DFT results

According to r²SCAN, neutral Vac_Te in Cu2HgSnTeS3 (Cm) has a change of the net moment by a vacancy of 0.00 μB. According to r2SCAN+U, BaSrNiWO6 (F-43m) has a shear modulus of 81 GPa and a Young's modulus of 205 GPa. According to a learned potential, on slabs that it relaxed and DFT didn't, Ce2BiTe (P4/mmm) has a mean surface energy of the equilibrium shape, from slabs that a learned potential relaxed and DFT didn't of 0.618 J/m², a share of the equilibrium shape on its main form of face, from slabs that a learned potential relaxed and DFT didn't of 68 %, a flatness of the equilibrium shape, from slabs that a learned potential relaxed and DFT didn't of 1, an elongation of the equilibrium shape, from slabs that a learned potential relaxed and DFT didn't of 1.05 and a sphericity of the equilibrium shape, from slabs that a learned potential relaxed and DFT didn't of 0.81. According to r2SCAN+rVV10, AgMg2GaS4 (Pmn21) has a bulk modulus of 65 GPa. At the r²SCAN level, NiWO4 (P2/c) shows a density of 8.00 g/cm³ and an energy above competing phases of -60 meV/atom. At the r2SCAN+rVV10 level, Sc2GeTe4 (R-3m) shows a density of 5.46 g/cm³, an energy above competing phases of 75 meV/atom and a cohesive energy of 4.17 eV/atom. At the an estimate of Ce³⁺'s light (r2SCAN+U ΔSCF and a learned potential's force constants, scaled to measurement) level, Y(SeO3)F (P21/c) shows an estimated energy of Ce³⁺'s 5d-4f emission of 3.54 eV. According to r²SCAN, BaPt3Au2 (P6/mmm) has a shear modulus of 54 GPa and a Young's modulus of 144 GPa. According to r2SCAN+U, NiNb2O6 (P-1) has a shear modulus of 52 GPa and a Young's modulus of 133 GPa. According to r2SCAN+rVV10, SrWO4 (P4/nbm) has a formation energy of -2.88 eV/atom. When SrWO4 (I41/a) is measured, the formation enthalpy is -393 kcal/mol (298 K). According to r²SCAN, Sc4O3 (I4/mmm) (non-spin-polarized) has a calculated band gap of 0.00 eV. At the r2SCAN+rVV10 level, a (100)-oriented surface of Sm2(CN2)3 (C2/m) shows a surface energy of 0.63 J/m2. According to HSE, GdIBr2 (C2/m) has a calculated band gap of 4.11 eV. According to r²SCAN, ordered PtSe0.5S0.5 (P-4m2) has a shear modulus of 30 GPa and a Young's modulus of 82 GPa. According to r2SCAN+rVV10, ordered BeTe0.75Se0.25 (P-4m2) has a volume of 21.0 Å³/atom. At the r2SCAN+rVV10 level, CaCdSeS (P3m1) shows a density of 3.93 g/cm³, an energy above competing phases of 166 meV/atom and a cohesive energy of 3.77 eV/atom. At the r2SCAN+D4 level, Ta2NbTe6 (Cm) shows a magnetic moment of 0.00 μB/atom. At the HSE level, Mg3WO6 (P21/c) shows a calculated band gap of 4.68 eV. According to r²SCAN, a (011)-oriented surface of Li2PdO2 (Immm) has an ionization potential of 3.86 eV. According to r²SCAN, ordered Cu2Cd0.6Zn0.4SnS4 (C2) has a formation energy of -0.54 eV/atom. According to r2SCAN+rVV10, neutral Vac_Se in Ag2HgSiTeSe3 (Cm) has a change of the net moment by a vacancy of 0.00 μB. According to HSE, Cu3VSe4 (I-42m) has a calculated least direct gap of 0.99 eV and a calculated band gap with spin-orbit coupling of 0.56 eV. According to r²SCAN, RbAgO (I4/mmm) has a volume of 24.4 Å³/atom. Experimentally, RbAgO (I4/mmm) has a volume of 23.74 Å³/atom (diffraction). At the r²SCAN level, SmCdGa (P-62m) (remark: 4f moments left out) shows a magnetic moment of 0.00 μB/atom. According to band alignment in G0W0 (on r2SCAN's bands), a (110)-oriented surface of CaTaO4 (P-1) has an ionisation energy by G0W0 at the most stable face of 7.95 eV and an electron affinity by G0W0 at the most stable face of 1.83 eV. At the r²SCAN level, fcc Pd shows a shear modulus of 58 GPa and a Young's modulus of 157 GPa. As measured, it has a shear modulus of 43 GPa (polycrystal) and a Young's modulus of 115 GPa (fcc, 293 K, static). At the r2SCAN+rVV10 level, the (211) surface of Al2MoO6 (P42/mnm) shows a surface energy of 1.26 J/m2. At the RPBE level, the (001) surface of Ta3C (C2/m) (slab: large) shows an adsorption energy of N by RPBE of -3.12 eV. At the r²SCAN level, Zr26PtP27 (Fm-3m) shows a shear modulus of 78 GPa and a Young's modulus of 199 GPa. According to r²SCAN, orthorhombic NaTaO3 (Pnma) has a calculated least direct gap of 3.23 eV. Experiment gives NaTaO3 (Pnma) a band gap of 4.0 eV (orthorhombic perovskite). At the r²SCAN level, the (001) surface of Rb2Zn3S4 (Ibam) shows a surface energy of 0.31 J/m2. At the HSE level, SbSe (Cmce) shows a calculated band gap of 0.61 eV.